Compound & Symmetry & Case & Theory & Remark & Result & experiment \\
\hline
BN₂Sc & P3̄m1, No. 164 & same cell size and shape as AlBN₂ & DFT (LDA) & doubtful & mean density of states in a window of roughly ±0.2 eV centred on EF 0.472 states/eV per atom & - \\
CoMo₆Se₈ & R3̄, No. 148 & - & DFT-PBE & - & density ρ 6.994 g cm⁻³; avg. NN distance rNN 2.518 Å; lattice parameter a 9.695 Å; cell length c 11.08 Å; ⟨d⟩ from the Co site to its 2 NNs 2.379 Å & - \\
Mo₃S₈W & Pmm2, No. 25 & - & PBE+D3(BJ) & - & lattice parameter a 3.150 Å; unit cell dimension b 12.09 Å; cell length c 5.456 Å; density ρ 5.822 g cm⁻³; avg. NN distance rNN 2.400 Å; shortest bond length from S to its first coordination sphere 2.399 Å & - \\
zinc-blende CdS & - & (111) biaxial strain, ε = -0.75% & DFT-PBEsol & - & E(ε) − E(0) 1.039 meV atom⁻¹; mean in-plane stress σ∥ (positive = tensile) -0.760 GPa & - \\
trigonal Ge₂Sb₂Te₅ & - & - & DFT-r2SCAN & doubtful: the gap is so narrow that the bands may be inverted & me* 0.05 m_e & - \\
HfWO4 & P4/mmm & - & WC & - & mean density of states in a window of roughly ±0.2 eV centred on EF 0.696 states/eV per atom & - \\
Ba₃O₄Sn & - & nanosheet & DFT-HSE06 & - & theoretical band gap Eg 1.09 eV & - \\
AlCu₆Ir & R3̄m, No. 166 & (0001) biaxial strain, ε = -2% & DFT (LDA) & - & theoretical band gap Eg 0.00 eV & - \\
Pb₃S₂Se & P31m, No. 157 & - & DFT-PBEsol & - & reciprocal of the direction-averaged inverse hole effective mass 0.237 m_e & - \\
hcp Cu & P6₃/mmc, No. 194 & - & DFT (LDA) & - & mean density of states in a window of roughly ±0.2 eV centred on EF 0.302 states/eV per atom; mean Fermi velocity ⟨vF⟩ 10.13 10⁵ m/s & - \\
As₂CaCoNi & I4̄m2, No. 119 & - & DFT-PBE & - & mean density of states in a window of roughly ±0.2 eV centred on EF 0.737 states/eV per atom; degree of spin polarisation around EF -35.58 %; largest on-site spin moment 0.707 Bohr magnetons & - \\
AuF & Fm3̄m, No. 225 & - & DFT-r2SCAN & - & volume per atom 15.4 Å^3/atom & - \\
cubic NSc & - & - & DFT-PBE & - & volume per atom 11.4 Å^3/atom & volume 10.94 Å³/atom (diffraction) \\
Re₂S₃Se & P3m1, No. 156 & - & PBE+rVV10L & - & volume per atom 18.2 Å^3/atom & - \\
FeCoPd2 & Fm-3m & - & PET-OMat-S (machine-learned potential) & - & formation energy 0.11 eV atom⁻¹ & - \\
wurtzite AlSb & P63mc & - & DFT-PBEsol & - & bulk modulus B0 54 GPa & AlSb (phase not stated): bulk modulus 59.3 GPa (298 K, cubic, from single-crystal elastic constants) \\